Crystal & Symmetry & System & experiment & Functional & Remark & IP [eV] \\
\hline
(11$\bar{2}$0) ZrSiC$_2$ surface & P6$_3$mc & film thickness 6.6 Å & - & GGA-PBE & - & 3.25 \\
HfWN2O2 & Pc & (010) surface, 10.1 Å film & - & GGA-PBEsol & - & 7.22 \\
(11$\bar{2}$0) Si$_2$CGe surface & P3m1 & film thickness 8.6 Å & - & LDA & - & 4.75 \\
C & Fd-3m & (111) surface, 14.4 Å film, hydrogen-capped & - & MS2 & - & 3.74 \\
(0 1 0) Ga$_3$As$_2$Sb surface & Imm2 & film thickness 18.8 Å & - & GGA-PBE & - & 4.59 \\
cadmium sulfide (CdS) & - & (11$\bar{2}$0)-cut slab, ca. 8 Å thick, outermost sulfur exchanged for tellurium & - & HSE03 & - & 6.09 \\
(0 1 0) alpha-PbF$_2$ surface & - & film thickness 3.9 Å & - & PBE0@PBE & - & 8.26 \\
HfZrSe4 & I-4m2 & (100) surface, 5.3 Å film & - & GGA-PBEsol & - & 5.84 \\
(1 0 0) In$_5$P$_2$As$_2$Sb surface & I$\bar{4}$m2 & film thickness 6.5 Å & - & GGA-PBE & - & 4.63 \\
indium antimonide (InSb) & - & (1 1 0) surface plane, film thickness 11.7 Å & ionisation energy 4.77 eV (single crystal, (110) face, 300 K, p-type, 5e14 cm-3, photoelectric emission) & GGA-PBE & - & 4.52 \\
(11$\bar{2}$0) SnPbSTe surface & R3m & film thickness 6.6 Å & - & HSEsol & - & 4.80 \\
chromium niobium oxide (CrNbO$_4$) & I$\bar{4}$m2 & (1 0 0) surface plane, film thickness 3.9 Å & - & AM05 & - & 4.93 \\
zirconium beryllium silicide (ZrBeSi) & P6$_3$/mmc & (11$\bar{2}$0) surface plane, film thickness 7.4 Å & - & GGA-PBE & doubtful: the k-points may have missed a band edge, or a crossing of bands & 4.48 \\
Ge$_3$H & - & two-dimensional crystal, H → F in the outermost H layer & - & revPBE & - & 7.07 \\
CrSBr & Pmmn & two-dimensional crystal, 2-layer slab & - & HSE06 & - & 6.93 \\
Bi2Sb2Se5S & - & sheet & - & GGA-PBE & - & 5.63 \\
(0 0 1) wolframite-type ScTaO$_4$ surface & - & film thickness 7.7 Å & - & LDA & - & 6.84 \\
Janus SnSSe & P3m1 & two-dimensional crystal, 4-layer slab & - & SCAN & doubtful & 6.66 \\
(1 1 0) chalcopyrite AgGaS$_2$ surface & I$\bar{4}$2d & film thickness 6.1 Å & - & r²SCAN & - & 6.17 \\
(0 1 0) TiGeO$_4$ surface & Cmmm & film thickness 9.6 Å & - & PW91 & - & 7.47 \\
(1 1 0) Li$_3$Cl$_2$I surface & I4/mmm & film thickness 5.5 Å & - & r²SCAN & - & 7.04 \\
ordered InTe$_{0.5}$S$_{0.5}$ & - & two-dimensional crystal & - & r²SCAN & doubtful & 5.93 \\
(0 0 1) NaCl-type LiBr surface & - & film thickness 13.8 Å & - & r²SCAN & - & 6.93 \\
indium nitride (InN) & - & (110)-cut slab, ca. 11 Å thick, outermost indium exchanged for boron & - & PBE0@PBE & - & 7.15 \\
(11$\bar{2}$0) Al$_3$PAsSb surface & P3m1 & film thickness 8.2 Å & - & LDA & - & 5.27 \\
orthorhombic GeS & Pnma & two-dimensional crystal, 1-layer & GeS (orthorhombic layered, Pnma): ionisation energy 5.74 eV (XPS) & GGA-PBEsol & - & 4.99 \\
(0 0 1) ordered Ge$_{0.5}$Si$_{0.5}$O$_2$ surface & P2$_1$/c & film thickness 9.4 Å & - & SCAN & - & 7.55 \\
Cs2KRbS6 & Cm & (010) surface, 11.4 Å film & - & LDA & - & 4.67 \\
(11$\bar{2}$0) ordered Ga$_{0.5}$Al$_{0.5}$N surface & P3m1 & film thickness 9.4 Å & - & PBEsol+D3 & - & 5.82 \\
In2Ga3P5 & R3m & (11-20) surface, 5.9 Å film & - & GGA-PBEsol & - & 5.33 \\
gallium aluminum arsenide (GaAl$_2$As$_3$) & - & (100)-cut slab, slab thickness ca. 8 Å, Miller indices {110} referred to the underlying cubic lattice & - & revPBE & - & 5.18 \\
SnGe2Se3 & P3m1 & (11-20) surface, 8.0 Å film & - & AM05 & - & 4.70 \\